Simulation summary

DFT (PBEsol) run on Ni3Ta3Ge2Si [P-6] finished: density = 11.97 g/cm³, mean distance to the nearest neighbour = 2.438 Å, lattice constant a = 6.204 Å, lattice constant c = 3.712 Å, mean distance from the Ni site to its 12 nearest neighbours = 2.688 Å
DFT (PBEsol) run on GaAgTe2 [Pmn21] finished: density = 5.977 g/cm³, mean distance to the nearest neighbour = 2.617 Å; vs measured: GaAgTe2 (chalcopyrite, I-42d): density = 6.08 g/cm³ (298 K)
DFT-LDA run on Re2B [I4/mcm] finished: density = 18.99 g/cm³, mean distance to the nearest neighbour = 2.305 Å, lattice constant a = 5.447 Å, lattice constant c = 4.518 Å, mean distance from the Re site to its 15 nearest neighbours = 2.675 Å
DFT (PBEsol) run on VTa3C2N2 [P3m1] finished: density = 12.86 g/cm³, mean distance to the nearest neighbour = 2.182 Å, lattice constant a = 2.933 Å, lattice constant c = 11.19 Å, mean distance from the Ta site to its 6 nearest neighbours = 2.219 Å
DFT (PBEsol) run on SiO2 [P41212], at 6 GPa finished: density = 2.897 g/cm³, mean distance to the nearest neighbour = 1.618 Å, shortest distance from Si to another atom = 1.618 Å; vs measured: SiO2 (amorphous, fused quartz) at ambient pressure: density = 2200 kg/m³ (298 K)
DFT (PBE) run on SnPbMo6 [Pm-3] finished: density = 10.96 g/cm³, mean distance to the nearest neighbour = 2.622 Å, lattice constant a = 5.150 Å, mean distance from the Mo site to its 14 nearest neighbours = 2.993 Å
DFT (r2SCAN) run on SiSn [P-6m2] finished: density = 4.496 g/cm³, mean distance to the nearest neighbour = 2.485 Å, lattice constant a = 4.231 Å, lattice constant c = 6.994 Å, mean distance from the Sn site to its 4 nearest neighbours = 2.660 Å
DFT (PBEsol) run on AlInN2 [Cm] finished: density = 5.519 g/cm³, mean distance to the nearest neighbour = 1.953 Å, lattice constant a = 12.30 Å, lattice constant b = 3.295 Å, lattice constant c = 7.823 Å, β of the conventional cell = 104.8 °
DFT (PBE) run on tetragonal PbTiO3 [P4mm] finished: density = 7.161 g/cm³, mean distance to the nearest neighbour = 1.991 Å, lattice constant a = 3.844 Å, lattice constant c = 4.757 Å, shortest distance from Pb to another atom = 2.479 Å; vs measured: density = 7.78 g/cm³ (ceramic), a = 3.897, c = 4.144 Å (tetragonal)
DFT (PBEsol) run on Fe2TaSc [Fm-3m] finished: density = 10.10 g/cm³, mean distance to the nearest neighbour = 2.622 Å, lattice constant a = 6.055 Å, mean distance from the Sc site to its 8 nearest neighbours = 2.622 Å
DFT (PBEsol) run on LiNa2H6 [P-62m] finished: density = 1.121 g/cm³, mean distance to the nearest neighbour = 1.720 Å, lattice constant a = 5.382 Å, lattice constant c = 3.483 Å, mean distance from the Na site to its 6 nearest neighbours = 2.514 Å
DFT (PBEsol) run on In [I4/mmm] finished: density = 7.385 g/cm³, mean distance to the nearest neighbour = 3.231 Å, lattice constant a = 3.840 Å, lattice constant c = 3.501 Å, mean distance from the In site to its 10 nearest neighbours = 3.285 Å; vs measured: density = 7.29 g/cm³ (face-centred tetragonal, 293 K, X-ray diffraction), a = 3.253, c = 4.946 Å (tetragonal)
DFT (PBE) run on TaSbS5 [I4mm] finished: density = 3.174 g/cm³, mean distance to the nearest neighbour = 2.359 Å, lattice constant a = 6.721 Å, lattice constant c = 10.72 Å, mean distance from the Sb site to its 5 nearest neighbours = 2.636 Å
DFT (PBEsol) run on CsCl-type LiMg finished: density = 1.303 g/cm³, mean distance to the nearest neighbour = 2.957 Å, lattice constant a = 3.415 Å, mean distance from the Li site to its 8 nearest neighbours = 2.957 Å
DFT (r2SCAN) run on ThBi [Pm-3m] finished: density = 11.98 g/cm³, mean distance to the nearest neighbour = 3.411 Å, lattice constant a = 3.939 Å, mean distance from the Bi site to its 8 nearest neighbours = 3.411 Å; vs measured: a = 3.909 Å (quoted from Borzone et al.)
DFT (PBEsol) run on AlGaIn2As4 [Cm] finished: density = 5.136 g/cm³, mean distance to the nearest neighbour = 2.497 Å, lattice constant a = 13.76 Å, lattice constant b = 4.148 Å, lattice constant c = 7.202 Å, β of the conventional cell = 99.93 °
DFT (PBE) run on CrNaO2 [C2/m] finished: density = 4.274 g/cm³, mean distance to the nearest neighbour = 2.110 Å, lattice constant a = 5.130 Å, lattice constant b = 3.016 Å, lattice constant c = 5.651 Å, β of the conventional cell = 108.0 °
DFT (PBE) run on TiSi2O6 [C222] finished: density = 2.308 g/cm³, mean distance to the nearest neighbour = 1.650 Å, lattice constant a = 5.179 Å, lattice constant b = 9.493 Å, lattice constant c = 5.855 Å, mean distance from the Ti site to its 4 nearest neighbours = 1.814 Å
DFT (PBEsol) run on Cu2ThSi2 [I4/mmm] finished: density = 8.534 g/cm³, mean distance to the nearest neighbour = 2.531 Å, lattice constant a = 4.082 Å, lattice constant c = 9.701 Å, mean distance from the Cu site to its 4 nearest neighbours = 2.385 Å; vs measured: a = 4.104, c = 9.864 Å (ThCr2Si2 type, X-ray diffraction)
DFT (PBEsol) run on YScLa2O6 [P21/c] finished: density = 6.015 g/cm³, mean distance to the nearest neighbour = 2.172 Å, lattice constant a = 5.737 Å, lattice constant b = 5.920 Å, lattice constant c = 10.02 Å, β of the conventional cell = 124.6 °
DFT (PBEsol) run on Zr3Si3N8 [C2] finished: density = 4.740 g/cm³, mean distance to the nearest neighbour = 1.801 Å, lattice constant a = 9.277 Å, lattice constant b = 7.360 Å, lattice constant c = 6.654 Å, β of the conventional cell = 133.5 °
DFT (PBEsol) run on ZnSO4 [I-4] finished: density = 2.948 g/cm³, mean distance to the nearest neighbour = 1.560 Å, lattice constant a = 4.927 Å, lattice constant c = 7.493 Å, mean distance from the Zn site to its 4 nearest neighbours = 1.939 Å; vs measured: ZnSO4 (orthorhombic, Pnma): density = 3.8 g/cm³ (298 K)
DFT (PBE) run on K8Te3Se [Pm-3m] finished: density = 2.405 g/cm³, mean distance to the nearest neighbour = 3.461 Å, lattice constant a = 8.117 Å, mean distance from the Te site to its 8 nearest neighbours = 3.542 Å
rev-vdW-DF2 run on AlB5Sb6 [Pm] finished: density = 5.599 g/cm³, mean distance to the nearest neighbour = 2.316 Å, lattice constant a = 6.657 Å, lattice constant b = 3.803 Å, lattice constant c = 9.758 Å, β of the conventional cell = 103.0 °